| compound | space group | case | method | remark | theoretical bandgap [eV] | expt. |
|---|---|---|---|---|---|---|
| MgH2MoO5 | P-1 | uniaxial [001] strain of +2%, laterally clamped | DFT (LDA) | - | 3.84 | - |
| InAl3O6 | Cm | - | HSE06@PBE | - | 5.04 | - |
| zinc-blende aluminum phosphide | F-43m | - | GW (G0W0@PBE) | - | 2.40 | band gap = 2.43 eV (zinc blende, 298 K) |
| InGaAl2O6 | Cm | under uniaxial strain of +1% in the [001] direction | HSE06@PBE | - | 4.51 | - |
| 1T-tin diselenide | P-3m1 | under uniaxial strain of +1.5% in the [11-20] direction | DFT-PBE | - | 0.21 | unstrained SnSe2 (1T layered hexagonal (trigonal), P-3m1): band gap = 1.0 eV (optical absorption) |
| indium phosphide (InP) | - | +1% (001) biaxial strain | HSE06@PBE | - | 0.98 | unstrained InP (F-43m): band gap = 1.34 eV (298 K) |
| CuVSSe | Pmm2 | -1% biaxial strain in the (001) plane | AM05 | - | 0.00 | - |
| rock-salt indium nitride | Fm-3m | - | DFT-PBE | doubtful: so small a gap may close between the k-points | 0.04 | InN (phase not stated): band gap = 0.7 eV (approximate, revised value) |